Simulation summary

## wolframite-type NiMoO4 (space group P2/c)
DFT (LDA) results
remark: not the ground state
largest single-site spin moment (m_max): 1.474 Bohr magnetons
expt.: NiMoO4 (C2/m): ordered moment = 1.62 μB (for Ni, 1.5 K, neutron powder diffraction)

## hexagonal Ba2Zn2SiGa (space group P-6m2)
mBEEF results
electronic DOS in a window of about ±0.2 eV centered on the Fermi energy: 0.528 states/eV per atom

## SrPbBrCl3 (space group Pmm2)
DFT-PBEsol results
effective mass of electrons: 0.41 m₀

## hexagonal V4AuAlC2 (space group P-6m2)
PET-OMat-S (machine-learned potential) results
lowest optical phonon frequency at Γ (imaginary shown as negative): 74.63 cm^-1

## tetragonal Gd2BiO2 (space group I4/mmm), ε_[001] = +1%, uniaxial
DFT (LDA) results
electronic DOS in a window of about ±0.2 eV centered on the Fermi energy: 0.149 states/eV per atom
spin polarization near the Fermi level: -16.19 %
largest single-site spin moment (m_max): 6.856 Bohr magnetons

## MgCdSTe (space group P3m1), +1% uniaxial strain along [0001], other dimensions held
DFT-HSE06 results
remark: without LO-TO splitting
highest-frequency Γ mode without LO–TO splitting: 337 cm^-1

## BeGaAlTe4 (space group I-4), +0.8% biaxial strain in the (001) plane
DFT-PBEsol results
cell volume per atom: 28.2 A^3/atom

## cubic ordered Cd0.75Zn0.25O (space group P-43m)
PET-MAD-S 1.6 (machine-learned potential) results
mean κ_lat (T = 300 K): 11.14 W/(m K)
Tr(κ_L)/3 at 300 K with zero isotopic mass variance: 11.55 W/(m K)

## monoclinic Y4VP2Se (space group P2/m)
DFT-PBEsol results
ΔH_f: -0.99 eV per atom

## orthorhombic Ta2NbSi (space group Ama2)
optB88-vdW results
cell volume per atom: 16.8 A^3/atom

## orthorhombic Sc3Rh3Fe2CoCd3 (space group Imm2)
DFT-PBEsol results
electronic DOS in a window of about ±0.4 eV centered on the Fermi energy: 1.015 states/eV per atom
spin polarization near the Fermi level: -57.53 %
maximum zone-centre phonon frequency ω_max of the modelled cell: 234.2 cm^-1
largest single-site spin moment (m_max): 2.307 Bohr magnetons
ΔE_mix vs. F-43m ScRhFeCd and F-43m ScRhCoCd: -7.322 meV per atom

## LiHTe (space group P21/m)
vdW-DF3-opt2 results
cell volume per atom: 19.6 A^3/atom

## orthorhombic K3AlP2 (space group Ibam), +0.8% (001) biaxial strain
DFT-r2SCAN results
E_strain: 0.534 meV per atom
average in-plane stress (tensile positive): 0.365 GPa

## tetragonal CdIn2Se4 (space group I422)
DFT-PBEsol results
cell volume per atom: 25.8 A^3/atom

## orthorhombic Ca3Cd2 (space group Immm)
AM05 results
electronic DOS in a window of about ±0.2 eV centered on the Fermi energy: 0.835 states/eV per atom

## rhombohedral AuGaO2 (space group R-3m)
MACE-MPA-0 (machine-learned potential) results
ΔH_f: -1.28 eV per atom

## orthorhombic ordered W0.5Mo0.5Rh (space group Pmm2)
DFT-PBEsol results
lowest optical phonon frequency at Γ (imaginary shown as negative): 83.28 cm^-1
electron-phonon coupling strength λ: 0.471
electron mean free path (EMFP) at 300 K: 6.919 nm

## tetragonal PoAlGaSe4 (space group I-4)
BLYP results
calculated minimum direct energy gap: 1.849 eV

## monoclinic Si5Se7 (space group C2/m)
DFT-PBEsol results
average distance from the Si site to its first coordination shell: 2.529 Å

## tetragonal TaVSn2 (space group I4mm)
DFT-PBEsol results
electronic DOS in a window of about ±0.2 eV centered on the Fermi energy: 0.848 states/eV per atom
mean carrier speed at the Fermi energy: 3.145 10⁵ m/s
arithmetic mean of the Voigt and Reuss shear moduli: 47.60 GPa
Hill Young's modulus E_H: 125.0 GPa
elastic constant C11: 158.9 GPa
elastic constant C12: 90.11 GPa

## hexagonal Ti4InSnC2 (space group P-6m2)
DFT-PBEsol results
calculated energy gap: 0.00 eV

## KNaCu2Te2 (space group P-3m1)
MACE-MPA-0 (machine-learned potential) results
ΔH_f: -0.56 eV per atom

## Rh2PtInB (space group P4/mmm)
MACE-MPA-0 (machine-learned potential) results
ΔH_f: -0.41 eV per atom

## V2NbFe (space group Fm-3m)
SevenNet-0 (machine-learned potential) results
remark: without LO-TO splitting
highest-frequency Γ mode without LO–TO splitting: 228 cm^-1

## HfN2O6F2 (space group P-3m1)
r²SCAN+D3(BJ) results
calculated minimum direct energy gap: 3.399 eV

## LiAg2Cu2 (space group Cmcm)
DFT-PBEsol results
ΔH_f: -0.04 eV per atom

## orthorhombic Ga2SSe2 (space group Imm2)
SevenNet-0+D3(BJ) (machine-learned potential) results
cell volume per atom: 23.4 A^3/atom

## rhombohedral CoNiGeSi3 (space group R3m), ε_[0001] = +1.6%, uniaxial
vdW-DF-C09 results
calculated energy gap: 0.00 eV

## cubic WIrTiAl (space group F-43m), lattice parameters set to NbIrTiAl values
DFT-PBEsol results
electronic DOS in a window of about ±0.2 eV centered on the Fermi energy: 1.273 states/eV per atom
mean carrier speed at the Fermi energy: 2.970 10⁵ m/s
spin polarization near the Fermi level: -5.03 %
largest single-site spin moment (m_max): 0.320 Bohr magnetons

## Ti3CN2 (space group P-3m1)
DFT (LDA) results
electronic DOS in a window of about ±0.2 eV centered on the Fermi energy: 0.366 states/eV per atom

## tetragonal TiNb5Sb2 (space group P-4m2)
SG4 results
ΔH_f: -0.39 eV per atom

## tetragonal V3Cr5 (space group P4/mmm)
DFT-r2SCAN results
ΔH_f: 0.07 eV per atom